When CoNiRu (Cm) (+1.2% (100) biaxial strain) is calculated with PBEsol, the longest distance from Ni to its first shell of neighbours is 2.607 Å and the strain normal to the (100) plane is -1.323 %. We ran PET-MAD-S 1.6 (machine-learned potential) on I$_{6}$PbRb$_{2}$Sn (P4/mmm) (remark: without LO-TO splitting) and found that its top optical phonon is 126 cm⁻¹. We ran PBEsol0 on Al$_{2}$InN$_{4}$Y (Pmm2) and found that its calculated band gap is 3.13 eV. When Mn2GaAl2Pb (P4mm) is calculated with PBE, the density of states within about 0.2 eV of the Fermi level is 0.423 states/eV per atom, the spin polarisation near the Fermi level is -15.19 % and the largest spin moment on one atom is 2.185 μB. When Mn$_{2}$O$_{4}$Zr (P4$_{3}$22) is calculated with PBE+U, the lattice constant a is 6.406 Å and the lattice constant c is 8.988 Å. When BiLa$_{2}$ (I4/mmm) (+2.25% biaxial strain parallel to (001), zero out-of-plane strain) is calculated with PBEsol, the density of states within about 0.2 eV of the Fermi level is 1.404 states/eV per atom, the energy relative to the unstrained cell is 10.68 meV/atom and the mean in-plane stress, positive in tension is 2.374 GPa. We ran r2SCAN on CoNi (R$\bar{3}$m) and found that its calculated band gap is 0.00 eV. We ran LDA on CNZr$_{2}$ (R$\bar{3}$m) (remark: doubtful: it includes the strain energy of another functional's geometry) and found that its energy of formation is -1.63 eV per atom. We ran LDA on ordered AlSb$_{0.75}$As$_{0.25}$ (Amm2) (+1.6% (001) biaxial strain) and found that its calculated band gap is 0.17 eV. When a 2D sheet of HfSSe (under an in-plane biaxial strain of +0.8%) is calculated with PET-OMat-S (machine-learned potential), the energy relative to the unstrained cell is 1.464 meV/atom and the mean in-plane stress, positive in tension is 0.709 N/m. When Mg10Al3Tl (Cm) is calculated with PBE, the density is 2.845 g/cm³, the mean distance to the nearest neighbour is 2.900 Å, the lattice constant a is 15.54 Å, the lattice constant b is 6.120 Å, the lattice constant c is 7.270 Å and the β of the conventional cell is 116.9 °. When 2H-Te$_{2}$W (-4.5% (0001) biaxial strain) is calculated with PBE0, the calculated band gap is 1.68 eV. In experiments on Te2W (Pmn21), the band gap is 0.07 eV (nanostructure, 1 layer, micro-focus laser ARPES at 30-40 K). When AuPdSn2 (P3m1) is calculated with r2SCAN, the energy of formation is -0.33 eV per atom. When Sc2Nb2CN3 (R-3m) (-3% biaxial strain in the (0001) plane, other dimensions held) is calculated with PET-MAD-S 1.6 (machine-learned potential), the energy relative to the unstrained cell is 36.41 meV/atom and the mean in-plane stress, positive in tension is -18.17 GPa. When a 2D sheet of S$_{2}$Se$_{2}$SnTi (fixed HfSnS$_{2}$Se$_{2}$ cell) is calculated with PBEsol, the mean distance to the nearest neighbour is 2.513 Å, the height between the outermost atoms is 3.102 Å and the mean distance from the Ti site to its 6 nearest neighbours is 2.537 Å. We ran PET-OMat-S (machine-learned potential) on CoNiSi$_{2}$V$_{2}$ (R3m) and found that its elastic constant C44 is 89.87 GPa, its Poisson's ratio (Hill average) is 0.279, its longitudinal speed of sound in a polycrystal is 7.309 km/s, its transverse speed of sound in a polycrystal is 4.048 km/s and its elastic Debye temperature is 565.4 K.